DFT results

At the GFN1-xTB (tight binding) level, InGaAlP$_3$ (P3m1) shows an average volume per atom of 23.1 Å^3/atom.

According to GFN1-xTB (tight binding), ordered Ge$_{0.3}$Si$_{0.7}$ (Cm) (uniaxial [100] strain of -1.2%) has an average volume per atom of 22.5 Å^3/atom.

At the DFT (PBE) level, SiSn (Imm2) shows an average volume per atom of 27.9 Å^3/atom.

In experiments on unstrained AgCuO2 (R-3m), the volume is 12.39 Å³/atom (diffraction). At the DFT (PBE) level, AgCuO$_2$ (C2/m) (-2% isotropic strain within the (001) plane) shows an average volume per atom of 12.9 Å^3/atom.

According to r2SCAN meta-GGA, TiSiC2 (P3m1) (+2% biaxial strain in the (0001) plane) has an average volume per atom of 11.9 Å^3/atom.

At the DFT (PBE) level, Bi$_2$TiWO$_8$ (C2) (uniaxial [010] strain of -1.2%) shows an average volume per atom of 13.2 Å^3/atom.

According to PBE+U, Li$_4$Fe$_5$Sb$_3$O$_{16}$ (P1) has an average volume per atom of 11.4 Å^3/atom.

In the lab, LaFeO3 (Pnma) shows a volume of 12.11 Å³/atom (diffraction). According to DFT (PBEsol), LaFeO$_3$ (Pm-3m) has an average volume per atom of 11.1 Å^3/atom.

At the MACE-MPA-0 (machine-learned potential) level, ordered MgS$_{0.2}$Te$_{0.8}$ (R3m) shows an average volume per atom of 32.0 Å^3/atom.

At the PET-OMAD-S (machine-learned potential) level, In$_2$Ga$_3$Sb$_3$N$_8$ (Pm) shows an average volume per atom of 14.8 Å^3/atom.

According to vdW-DF-cx, 1T-SnS$_2$ (+1% isotropic strain within the (0001) plane) has an average volume per atom of 22.9 Å^3/atom.

At the PBE+U level, Gd$_{10}$CoSn$_3$ (P6$_3$/mmc) shows an average volume per atom of 29.6 Å^3/atom.